- AuI [P42/ncm], +4.5% biaxial strain in the (001) plane, other dimensions held: SCAN calculated lowest direct bandgap 2.097 eV
- ZrTiSi<sub>2</sub> [Pmc2<sub>1</sub>], +0.5% uniaxial deformation along [001]: PET-OMAD-S (machine-learned potential) volume per atom 16 A^3/atom
- Ge<sub>2</sub>PBr, nanosheet, under an in-plane biaxial strain of +2%: PBEsol lowest zone-center optical phonon frequency (negative if imaginary) 40.66 cm⁻¹
- alpha-gallium: LDA volume per atom 19 A^3/atom [observed: volume = 19.59 Å³/atom (diffraction)]
- Ba<sub>2</sub>LaAl<sub>3</sub>O<sub>9</sub> [P-3m1]: LDA ρ 6.297 g/cm3, average nearest-neighbor distance ⟨d<sub>NN</sub>⟩ 2.067 Å, unit-cell parameter a 5.421 Å, cell length c 6.615 Å, mean distance d<sub>avg</sub> of the 6 nearest atoms from the Al site 1.915 Å
- MgZn<sub>3</sub>S<sub>4</sub> [P3m1], +3% (0001) biaxial strain, out-of-plane dimension fixed: PBEsol lowest zone-center optical phonon frequency (negative if imaginary) 53.19 cm⁻¹
- Sn3SiC2 [P3m1], +2.4% biaxial strain in the (0001) plane, other dimensions held: r2SCAN density of states within about 0.2 eV of the Fermi energy 0.293 states/eV per atom
- Ag<sub>2</sub>Cu<sub>2</sub>Al<sub>3</sub> [I4mm]: r2SCAN density of states within about 0.2 eV of the Fermi energy 0.186 states/eV per atom
- YScIn2N4 [Cm], +2% biaxial strain in the (100) plane: r2SCAN calculated lowest direct bandgap 1.500 eV
- MgTaNbO6 [P-421m]: optB86b-vdW (remark: doubtful: it includes the strain energy of another functional's geometry) heat of formation -3.0 eV/atom
- AuCdIn8 [C222]: r2SCAN density of states within about 0.2 eV of the Fermi energy 0.383 states/eV per atom
- Cd2HgS2Se [Imm2]: Stillinger-Weber (force field) lowest zone-center optical phonon frequency (negative if imaginary) 77.45 cm⁻¹
- Pb<sub>2</sub>HfSnO<sub>6</sub> [P4/mmm]: PBE heat of formation -1.9 eV/atom
- rock-salt magnesium oxide: LDA electron effective mass 0.34 m₀
- NaPb [P4/mmm]: RPBE heat of formation -0.1 eV/atom [observed: NaPb (I41/acd): formation enthalpy = -45.9 kJ/mol (298 K)]
- RhCo [P-6m2], biaxial ε<sub>∥</sub> = -2%, (0001) plane: LDA (remark: doubtful) energy difference ΔE with respect to the unstrained lattice 18.04 meV/atom, mean in-plane stress σ<sub>∥</sub> (positive = tensile) -12.79 GPa
- ZrP2 [P6/mmm]: r2SCAN volume per atom 16 A^3/atom [observed: ZrP2 (Pnma): volume = 16.69 Å³/atom (diffraction)]
- lead zirconate [Amm2], -0.8% uniaxial deformation along [100]: r2SCAN hole conductivity effective mass (directional harmonic mean) 0.612 m₀
- boron nitride [P-6m2], biaxial ε<sub>∥</sub> = -1.5%, (0001) plane: rev-vdW-DF2 (remark: doubtful) hole conductivity effective mass (directional harmonic mean) 0.903 m₀
- Cd4S3Se [P3m1], at 4 GPa: PBE (remark: doubtful) static dielectric constant 9
- YPt<sub>2</sub>SnP [P4/nmm]: PBE volume per atom 20 A^3/atom
- HfTaNb<sub>4</sub>N<sub>6</sub> [Pm], -1.2% uniaxial deformation along [010]: r2SCAN volume per atom 11 A^3/atom
- high quartz (silica): PBE+D3(BJ) calculated lowest direct bandgap 6.027 eV [observed: SiO2 (P42/mnm): optical gap = 8.75 eV (single crystal, 290 K, optical absorption threshold)]
- WPCl, nanosheet, under an in-plane biaxial strain of +4%: PBE (remark: doubtful) electron affinity (EA) 5.5 eV
- MoCl<sub>6</sub> [Im-3m]: LDA (remark: doubtful: it includes the strain energy of another functional's geometry) heat of formation -0.9 eV/atom
- Mn<sub>2</sub>SbO<sub>4</sub> [P-1]: PBE+U net spin moment 0.7 μ_B/atom
- cubic CaTiO3 [Pm-3m], at 1.5 GPa: PBEsol (remark: doubtful) hole conductivity effective mass (directional harmonic mean) 1.120 m₀
- Si<sub>4</sub>GeSn<sub>3</sub> [Cm], biaxial ε<sub>∥</sub> = -1.2%, (001) plane: PET-OMat-S (machine-learned potential) volume per atom 26 A^3/atom
- RbPb<sub>2</sub>PBr<sub>2</sub> [P-6m2]: PBE calculated bandgap 0.3 eV
- Ti<sub>6</sub>O [P-31m]: WC volume per atom 15 A^3/atom [observed: volume = 15.43 Å³/atom (diffraction)]
- RhCd2 [P4/mmm], +1.6% biaxial strain in the (001) plane, other dimensions held: WC lowest zone-center optical phonon frequency (negative if imaginary) 83.12 cm⁻¹
- YInSi<sub>2</sub>O<sub>7</sub> [C2], uniaxial strain ∥ [001]: -3%, transverse dimensions constant: PET-OMat-S (machine-learned potential) energy difference ΔE with respect to the unstrained lattice 6.948 meV/atom, uniaxial stress σ (positive in tension) -5.842 GPa